DFT results

At the GGA-PBE level, PdCoNa₄ (space group Fmmm, no. 69) shows an average volume per atom of 22.8 Å3/atom. According to DFT-LDA, K2LiLuCl6 (space group R-3m) has an average volume per atom of 24.1 Å3/atom. According to SevenNet-0 (machine-learned potential), cubic TiPbO₃ (space group Pm3̄m, no. 221) (started as Pmmm) has an average volume per atom of 12.5 Å3/atom. Experimentally, TiPbO3 (P4mm) has a volume of 12.68 Å³/atom (298 K, diffraction). According to PET-OMAD-S (machine-learned potential), ordered Mg₀.₅Zn₀.₅S₀.₂₅Te₀.₇₅ (space group Pm, no. 6) (+0.8% biaxial strain in the (001) plane) has an average volume per atom of 28.2 Å3/atom. According to MACE-MPA-0 (machine-learned potential), Au3Bi (space group Fm-3m) has an average volume per atom of 21.0 Å3/atom. According to MEAM (force field), Ni₂CoMn (space group Pmmm, no. 47) (-4.5% uniaxial strain along [001]) has an average volume per atom of 11.1 Å3/atom. At the PBE+D3(BJ) level, NbSSe (space group R3m) shows an average volume per atom of 19.7 Å3/atom. At the GGA-PBE level, Pb₂Ni₂Pr (space group P4/nmm, no. 129) shows an average volume per atom of 21.8 Å3/atom. According to GGA-PBEsol, Ga₂Fe₃Mn₃ (space group Amm2, no. 38) (-3% biaxial strain in the (010) plane) has an average volume per atom of 11.5 Å3/atom. According to GGA-PBE, ordered Sn₀.₇₅Si₀.₂₅O₂ (space group C2/m, no. 12) has an average volume per atom of 11.3 Å3/atom. At the PET-OMat-S (machine-learned potential) level, In₂NP (space group R3m, no. 160) shows an average volume per atom of 21.0 Å3/atom. According to rigid-ion Morse (force field), ordered Ge₀.₅Si₀.₅O₂ (space group P2₁2₁2, no. 18) (+1.2% biaxial strain in the (100) plane) has an average volume per atom of 9.0 Å3/atom. According to r²SCAN, fluorite-type SnO₂ has an average volume per atom of 10.9 Å3/atom. When SnO2 (P42/mnm) is measured, the volume is 11.92 Å³/atom (diffraction). According to r²SCAN, CsCl-type RuZr has an average volume per atom of 17.3 Å3/atom. As measured, RuZr (Pm-3m) has a volume of 17.16 Å³/atom (diffraction). According to PET-OMAD-S (machine-learned potential), InSc₆YN₈ (space group Cmmm, no. 65) has an average volume per atom of 11.7 Å3/atom. At the PET-OMat-S (machine-learned potential) level, MoW₂Ta (space group C2/m, no. 12) (C2/m order with 67% unlike pairs) shows an average volume per atom of 16.5 Å3/atom. According to GGA-PBE, ZnCd₄Mg₂S₇ (space group R3̄m, no. 166) (+2% biaxial strain in the (0001) plane) has an average volume per atom of 19.8 Å3/atom. At the PBE+D3(BJ) level, AlBSb₂ (space group P6̄m2, no. 187) shows an average volume per atom of 22.1 Å3/atom. According to PET-OMat-S (machine-learned potential), TlFe₃Se₃ (space group P6₃/m, no. 176) has an average volume per atom of 21.8 Å3/atom. According to DFT-LDA, cubic SrZrO3 (space group Pm-3m) has an average volume per atom of 13.8 Å3/atom. In experiments on SrZrO3 (Pnma), the volume is 13.79 Å³/atom (diffraction). According to PET-OMAD-S (machine-learned potential), BaSrTi2O6 (space group P4/mmm) (+1.2% uniaxial strain along [100]) has an average volume per atom of 12.2 Å3/atom. According to r²SCAN, In2Ga4As5Sb (space group P3m1) (+2% uniaxial strain along [11-20]) has an average volume per atom of 25.9 Å3/atom. At the r²SCAN level, Ga4N2PAs (space group I-42m) (+1% biaxial strain in the (110) plane) shows an average volume per atom of 16.2 Å3/atom. According to PET-MAD-S 1.6 (machine-learned potential), cryolite-type Na3YF6 (space group P21/c) has an average volume per atom of 14.0 Å3/atom.